HSE run on LiBe2BO4 (Pmn21) finished: V/N = 7.0 Å³ per atom
HSE run on CaB2C2 (P4/mbm) finished: V/N = 10.7 Å³ per atom
r²SCAN run on HfZr3O8 (P-4m2) finished: V/N = 14.3 Å³ per atom
r²SCAN+rVV10 run on GeTeSe (Pna21) finished: V/N = 30.2 Å³ per atom
r²SCANh run on Ca16AuTi15O48 (P1) finished: V/N = 11.2 Å³ per atom
GGA-PBEsol run on AcRu2Ge2 (I4/mmm) finished: V/N = 19.2 Å³ per atom
HSE run on PdThOTe (P4/nmm) finished: V/N = 19.1 Å³ per atom
r²SCAN run on NiZr2Te4 (P-3m1) finished: V/N = 26.6 Å³ per atom
r²SCAN run on Y2ZrC2 (P-3m1) finished: V/N = 18.7 Å³ per atom
r²SCAN+U run on MgW4O12 (P1) finished: V/N = 12.2 Å³ per atom
r²SCAN run on Pt2Ag2Hg3 (I4/mmm) finished: V/N = 19.1 Å³ per atom
r²SCAN+rVV10 run on B2PoF6 (P31) finished: V/N = 17.4 Å³ per atom
r²SCAN run on W26C27 (P-6m2) finished: V/N = 10.6 Å³ per atom
r²SCAN run on LaSb2 (lanthanum diantimonide) (P4/nmm), non-spin-polarized finished: V/N = 31.1 Å³ per atom
r²SCAN+rVV10 run on Li4MgSiTe4I2 (C222) finished: V/N = 30.6 Å³ per atom
HSE06+D3 run on AgI (silver(I) iodide) (C2/c) finished: V/N = 30.1 Å³ per atom; vs observed: AgI (P6mm): volume 34.45 Å³/atom (diffraction)
HSEsol run on Mg24HgZn7O32 (P4/mmm) finished: V/N = 9.4 Å³ per atom
r²SCAN run on Li2MgGe (F-43m) finished: V/N = 16.4 Å³ per atom
r²SCAN run on YCu8 (R-3m) finished: V/N = 13.5 Å³ per atom
r²SCAN run on Ga2S3 (gallium sesquisulfide) (I41md) finished: V/N = 24.5 Å³ per atom; vs observed: Ga2S3 (Cc): volume 21.34 Å³/atom (294 K, diffraction)
HSE run on AgGaAl2S5 (P21) finished: V/N = 21.8 Å³ per atom
r²SCAN run on GdAl23TiSi5O48 (Pm) finished: V/N = 9.7 Å³ per atom
r²SCAN run on CsLaTaNbO7 (Cm) finished: V/N = 15.7 Å³ per atom
r²SCAN+rVV10 run on TlAgZnSiS4 (I-4) finished: V/N = 21.7 Å³ per atom